Simulation summary

r2SCAN meta-GGA gives Sc substituting for Ti in TiWCo4 (P-6m2) (1 in 6) a unit-cell parameter a of 4.735 Å, a unit-cell parameter c of 7.691 Å, a mean dopant–neighbour distance over the 16 closest atoms of 2.831 Å and a volumetric strain based on volume per atom of 0.818 %. r2SCAN meta-GGA gives As substituting for Al (13-fold site) in Ti6Ir7Al16 (Fm-3m) (1 in 16) a unit-cell parameter a of 12.09 Å, a mean dopant–neighbour distance over the 13 closest atoms of 2.874 Å and a volumetric strain based on volume per atom of 0.350 %. r2SCAN meta-GGA gives CaRh6As4 (P-6m2, #187) a unit-cell parameter a of 7.231 Å and a unit-cell parameter c of 3.769 Å. When CaRh6As4 (P-6m2) is measured, a = 7.201, c = 3.755 Å (diffraction). r2SCAN meta-GGA predicts that Cd6Zn2SSe7 (P3m1, #156) has a unit-cell parameter a of 4.222 Å and a unit-cell parameter c of 27.83 Å. r2SCAN meta-GGA predicts that Ta_Cd in CdAs2 (I4_122, #98) (site fraction 1/8) has a unit-cell parameter a of 8.060 Å, a unit-cell parameter c of 4.624 Å, a mean dopant–neighbour distance over the 4 closest atoms of 2.581 Å and a volumetric strain based on volume per atom of -1.569 %. r2SCAN+rVV10 predicts that Ga substituting for Hg in HgGeTe (P3m1) (25% Ga) has a unit-cell parameter a of 4.102 Å, a unit-cell parameter c of 5.259 Å, a mean dopant–neighbour distance over the 6 closest atoms of 2.920 Å and a volumetric strain based on volume per atom of -5.337 %. DFT (PBEsol) predicts that In2GeSTe2 (Fmm2, #42) has a unit-cell parameter a of 5.928 Å, a lattice parameter b of 5.934 Å, a unit-cell parameter c of 17.64 Å, a ρ of 6.312 g/cm³, a ⟨d_NN⟩ of 2.779 Å and an average Ge nearest-neighbor distance of 2.531 Å. r2SCAN meta-GGA gives La4GaSn3 (Pmm2, #25) a unit-cell parameter a of 4.402 Å, a lattice parameter b of 4.807 Å and a unit-cell parameter c of 11.88 Å. HSE06 hybrid DFT predicts that Bi_Si in wurtz-stannite Ag2CdSiS4 (site fraction 1/4) has a unit-cell parameter a of 7.852 Å, a lattice parameter b of 7.143 Å, a unit-cell parameter c of 6.676 Å, a mean dopant–neighbour distance over the 4 closest atoms of 2.574 Å and a volumetric strain based on volume per atom of 3.939 %. r2SCAN meta-GGA predicts that Mg substituting for Ga (site 2 of 3) in Ga2AlSb3 (Pmm2) (25% Mg) has a unit-cell parameter a of 4.316 Å, a lattice parameter b of 13.25 Å, a unit-cell parameter c of 6.255 Å, a mean dopant–neighbour distance over the 4 closest atoms of 2.802 Å and a volumetric strain based on volume per atom of 2.633 %. r2SCAN meta-GGA predicts that NaRaIrH6 (F-43m) has a unit-cell parameter a of 7.977 Å. HSE06 hybrid DFT gives Zn_Bi in YBiO3 (C2/c, #15) (site fraction 1/8) a unit-cell parameter a of 10.32 Å, a lattice parameter b of 6.214 Å, a unit-cell parameter c of 10.58 Å, a mean dopant–neighbour distance over the 3 closest atoms of 1.975 Å and a volumetric strain based on volume per atom of -3.149 %. r2SCAN meta-GGA gives Ti2TaZn6 (P6/mmm) a unit-cell parameter a of 7.299 Å and a unit-cell parameter c of 2.912 Å. r2SCAN meta-GGA predicts that La2Pt5Zn5 (Pmmm, #47) has a unit-cell parameter a of 4.270 Å, a lattice parameter b of 5.366 Å and a unit-cell parameter c of 9.513 Å. r2SCAN meta-GGA gives Sn_Ga in Y2GaSi2 (P4/mbm, #127) (site fraction 1/6) a unit-cell parameter a of 7.015 Å, a unit-cell parameter c of 4.232 Å, a mean dopant–neighbour distance over the 4 closest atoms of 2.878 Å and a volumetric strain based on volume per atom of 1.240 %. r2SCAN meta-GGA predicts that CsBiNb2O7 (Pmc21) has a unit-cell parameter a of 11.54 Å, a lattice parameter b of 5.418 Å and a unit-cell parameter c of 5.495 Å. In the lab, it shows a = 11.37, b = 5.422, c = 5.496 Å (295 K, powder XRD, on the paper's own axes). DFT (PBEsol) predicts that Au_Pt (site 3 of 3) in PuPt5 (Cm, #8) (site fraction 1/30) has a unit-cell parameter a of 9.090 Å, a lattice parameter b of 5.252 Å, a unit-cell parameter c of 5.257 Å, a mean dopant–neighbour distance over the 6 closest atoms of 2.654 Å and a volumetric strain based on volume per atom of 0.375 %. r2SCAN meta-GGA gives AgGa6Sn (P4/mmm, #123) a unit-cell parameter a of 4.278 Å and a unit-cell parameter c of 8.330 Å. r2SCAN meta-GGA gives L12 Cu3Al a unit-cell parameter a of 3.643 Å, a ρ of 7.476 g/cm³, a ⟨d_NN⟩ of 2.576 Å and a mean interatomic distance between aluminum and its 12 nearest neighbouring atoms of 2.576 Å. HSE06 hybrid DFT gives CdZn4O5 (I-4, #82) a unit-cell parameter a of 7.363 Å, a unit-cell parameter c of 4.681 Å, a ρ of 5.941 g/cm³, a ⟨d_NN⟩ of 2.000 Å and a shortest nearest-neighbor distance of 1.979 Å. r2SCAN meta-GGA gives Nb2Co3Cu (R-3m, #166) a unit-cell parameter a of 4.794 Å and a unit-cell parameter c of 11.45 Å. r2SCAN meta-GGA gives S substituting for As (site 1 of 6) in In5Ga3As8 (Pmm2) (1 in 16) a unit-cell parameter a of 4.200 Å, a lattice parameter b of 8.458 Å, a unit-cell parameter c of 11.88 Å, a mean dopant–neighbour distance over the 4 closest atoms of 2.572 Å and a volumetric strain based on volume per atom of 0.633 %. r2SCAN meta-GGA predicts that Sr2RuNbO6 (Fm-3m, #225) has a unit-cell parameter a of 7.966 Å. r2SCAN+D3(BJ) predicts that I_Se (site 3 of 3) in MoSSe (P3m1, #156) (site fraction 1/12) has a unit-cell parameter a of 3.244 Å, a unit-cell parameter c of 19.15 Å, a mean dopant–neighbour distance over the 3 closest atoms of 2.800 Å and a volumetric strain based on volume per atom of 1.540 %. r2SCAN+rVV10 gives NbW2S3Se3 (P3m1, #156) a unit-cell parameter a of 3.289 Å and a unit-cell parameter c of 19.00 Å. DFT (PBEsol) predicts that Pd5Ag3 (Fmmm, #69) has a unit-cell parameter a of 5.530 Å, a lattice parameter b of 7.991 Å, a unit-cell parameter c of 11.04 Å, a ρ of 11.65 g/cm³, a ⟨d_NN⟩ of 2.741 Å and a mean interatomic distance between palladium and its 12 nearest neighbouring atoms of 2.782 Å. r2SCAN meta-GGA predicts that Si_O (next to 2 Mo and 1 Zn) in Zn2Mo3O8 (P6_3mc, #186) (site fraction 1/16) has a unit-cell parameter a of 5.808 Å, a unit-cell parameter c of 10.24 Å and a mean dopant–neighbour distance over the 3 closest atoms of 1.653 Å. r2SCAN meta-GGA gives Cu_Zn in NaZnSeH (R-3m, #166) (site fraction 1/8) a unit-cell parameter a of 3.981 Å, a unit-cell parameter c of 31.61 Å, an average distance from the dopant site to its nearest neighbor of 1.532 Å and a volumetric strain based on volume per atom of -0.999 %. r2SCAN meta-GGA predicts that Bi_Sb in In3AlP3Sb (Pm, #6) (site fraction 1/4) has a unit-cell parameter a of 7.300 Å, a lattice parameter b of 4.206 Å, a unit-cell parameter c of 7.351 Å, a mean dopant–neighbour distance over the 4 closest atoms of 2.756 Å and a volumetric strain based on volume per atom of 0.515 %. r2SCAN meta-GGA predicts that TaNb2Si6 (C222) has a unit-cell parameter a of 4.790 Å, a lattice parameter b of 8.293 Å and a unit-cell parameter c of 6.571 Å. r2SCAN meta-GGA gives Ga_Al in Ti7Al (Fm-3m, #225) (site fraction 1/4) a unit-cell parameter a of 8.157 Å, a mean dopant–neighbour distance over the 12 closest atoms of 2.876 Å and a volumetric strain based on volume per atom of -0.298 %. r2SCAN meta-GGA gives Sn_In in SrAu2In (R-3m, #166) (site fraction 1/8) a unit-cell parameter a of 4.758 Å, a unit-cell parameter c of 15.53 Å, a mean dopant–neighbour distance over the 6 closest atoms of 2.849 Å and a volumetric strain based on volume per atom of -0.004 %.